Simulation summary

With DFT-PBEsol, we obtain for an ordered Sc0.5In0.5N(11-20) slab (No. 156) (5.3 Å film) a surface energy of 1.58 J/m2. Calculations on a neutral Ir_i center in Sr2IrCu3Ga4 (No. 115) (30-atom cell) with DFT-PBEsol yield a density of states within about 0.4 eV of the Fermi energy of 0.444 states/eV per atom. With DFT-r2SCAN, we obtain for Co6Cu (No. 12) (remark: without LO-TO splitting) an ω_max(Γ) of 289 cm-1. Calculations on an Y4AgZn(101) slab (No. 123) (10.2 Å film) with r2SCAN+rVV10 (remark: doubtful: it includes the strain energy of another functional's geometry) yield a surface energy of 1.47 J/m2. Calculations on Sn substituting for Al in Fe4AlSi3 (P4/mmm) (1 in 4) with DFT-PBEsol yield a density of states within about 0.4 eV of the Fermi energy of 0.408 states/eV per atom. With DFT-r2SCAN, we obtain for a MgCu3Ga2(10-10) slab (No. 194) (10.8 Å film) a density of states within about 0.2 eV of the Fermi energy of 0.291 states/eV per atom. Calculations on a Cd_In center (next to 4 Ag, 2 Au and 3 In) in Au3Ag4In5 (No. 8) (1 in 15) with DFT-PBEsol yield a density of states within about 0.4 eV of the Fermi energy of 0.265 states/eV per atom. Calculations on an atomically thin sheet of ordered NiSe1.5S0.5 (No. 12) (1 layer) with MS0 yield an ionization energy of 5.16 eV. Calculations on Ba2ThS6 (No. 137) with PET-OMat-S (machine-learned potential) yield a formation enthalpy of -1.66 eV atom⁻¹. When undoped CdSiP2 (I-42d) is measured, the band gap is 2.2 eV. With DFT-PBEsol, we obtain for a Ge_Cd center in CdSiP2 chalcopyrite (1 in 10) a calculated maximum gap around the Fermi energy of 0.672 eV and a calculated ε(lowest unoccupied) − ε(highest occupied) of 0.032 eV. With DFT-HSE06, we obtain for a neutral V_Y center (9-fold site) in Y5InAl2 (No. 69) (32-atom cell, from the pure elements) (remark: doubtful: it includes the strain energy of another functional's geometry) a ΔE_f of 2.58 eV. With DFT-PBEsol, we obtain for AgHg3SbO6 (No. 167) a B_0 of 56 GPa.